First-principles data

According to r2SCAN, zircon-type yttrium chromate(V) has a V/N of 13.2 Å³ per atom. Measurements on YCrO4 (I41/amd) find a volume of 13.17 Å³/atom (diffraction).
According to r2SCAN, a random substitutional alloy of (In0.375Gd0.625)2O3 [Ia-3, cubic] has a V/N of 14.8 Å³ per atom.
According to r²SCAN+U, F3O5V3 [Cc, monoclinic] has a V/N of 11.3 Å³ per atom.
According to r2SCAN, a random substitutional alloy of SrGa2.5Al1.5O7 [C2/c, monoclinic] has a V/N of 13.8 Å³ per atom.
At the r2SCAN level, a random alloy of Ta5Ge1.5Ga1.5 [I4/mcm] shows a V/N of 16.5 Å³ per atom.
At the r²SCAN+rVV10 level, BiSbAs [C2/m] shows a V/N of 29.6 Å³ per atom.
According to r²SCAN+rVV10, Ag2InAlSe4 [I-4] has a V/N of 25.9 Å³ per atom.
According to r2SCAN, a random alloy of CoAl0.233Ga0.767 [Pm-3m] has a V/N of 11.6 Å³ per atom.
At the r²SCAN+rVV10 level, KNbPdTe3 [P21/m, monoclinic] shows a V/N of 27.7 Å³ per atom.
At the r2SCAN level, a random substitutional alloy of Mg2Ge0.886Si0.114 [Fm-3m, cubic] shows a V/N of 21.5 Å³ per atom.
According to r2SCAN, magnesium metastannate [R3c, rhombohedral] has a V/N of 11.1 Å³ per atom.
According to r2SCAN, a random substitutional alloy of Ir0.5Ni0.5Ge [Pnma, orthorhombic] has a V/N of 14.6 Å³ per atom.